Computed values

Crystal; Space group; System; experiment; Theory; Share of the heat-carrying phonons' scattering that is by four-phonon collisions at 300 K by the Boltzmann equation in a learned potential [%]; Free path beyond which half of the heat is carried at 300 K by the Boltzmann equation in a learned potential [nm]; Lattice thermal conductivity along a at 300 K by the Boltzmann equation in a learned potential [W/(m K)]; Lattice thermal conductivity along b at 300 K by the Boltzmann equation in a learned potential [W/(m K)]; Lattice thermal conductivity along c at 300 K by the Boltzmann equation in a learned potential [W/(m K)]
palladium(II) selenate; No. 15; temperature: 300; -; Boltzmann equation in PET-MAD, on a structure that the potential relaxed and DFT didn't; 26.0; 26.0; 7.11; 3.05; 7.07
Bi2Te3; R-3m; temperature: 300; Bi2Te3 (rhombohedral, R-3m): thermal conductivity = 1.5 W/(m K) (in the basal plane, approximate value), thermal conductivity = 0.7 W/(m K) (along c, approximate value); Boltzmann equation in PET-MAD, on a structure that the potential relaxed and DFT didn't; 9.4; 27.4; 2.00; 2.00; 0.51
Ga7AlSb8; F-43m; temperature: 300; -; Boltzmann equation in PET-MAD, on a structure that the potential relaxed and DFT didn't; 20.0; 1283.9; 38.77; 38.77; 38.77
Mg2HgTe3; Cc; temperature: 300; -; Boltzmann equation in PET-MAD, on a structure that the potential relaxed and DFT didn't; 20.0; 97.8; 1.62; 1.04; 1.70
cadmium(II) telluride; No. 216; temperature: 300; thermal conductivity = 7.5 W/(m K) (300 K), thermal conductivity = 5.85 W/(m K) (sphalerite, 300 K); Boltzmann equation in PET-MAD, on a structure that the potential relaxed and DFT didn't; 33.7; 181.2; 5.75; 5.75; 5.75